Simulation summary

r2SCAN meta-GGA run on Zr2CSe (space group R-3m) (remark: doubtful) finished: electronic DOS in a window of about ±0.4 eV centered on the Fermi energy = 0.282 states/eV per atom
DFT (PBEsol) run on ZrTiO4 (space group I41/a), (001) surface, 7.8 Å film finished: ionisation energy = 7.43 eV
PET-OMat-S (machine-learned potential) run on Sc3Ga2N5 (space group C2/m) finished: mean atomic volume = 10.9 Å3/atom
PET-OMAD-S (machine-learned potential) run on Sn2GeSTe2 (space group P3m1), Sb substituting for Ge, 1 in 4 finished: energy of substitution = 0.19 eV
GLLB-SC run on BN (space group Fmm2), two-dimensional (2D) nanosheet, 2 layers finished: hole conductivity effective mass (directional harmonic mean) = 0.812 mₑ
r2SCAN meta-GGA run on ZrTiSi4 (space group Amm2) finished: electronic DOS in a window of about ±0.2 eV centered on the Fermi energy = 0.209 states/eV per atom
DFT (PBEsol) run on ScCdInO4 (space group R3m), neutral interstitial Cd, 28-atom cell, from the pure elements (remark: doubtful) finished: defect formation enthalpy ΔHf = 3.25 eV
DFT (PBEsol) run on In5P3As2 (space group I-4m2), (100) surface, 8.4 Å film finished: electron affinity (EA) = 4.02 eV
DFT (PBE) run on Cs2Au2I3Cl3 (space group Fmm2) finished: formation energy from the elements = -0.95 eV/atom
DFT-LDA run on zincblende CdS finished: mean atomic volume = 24.1 Å3/atom [observed: volume = 24.81 Å³/atom (diffraction)]
PET-OMat-S (machine-learned potential) run on MoCoSi (space group F-43m) finished: frequency of the lowest Γ-point optical mode (negative values denote imaginary frequencies) = 257.1 cm-1
DFT (PBEsol) run on tiemannite (HgSe), (110)-oriented surface, 8.8 Å film finished: electron affinity (EA) = 4.75 eV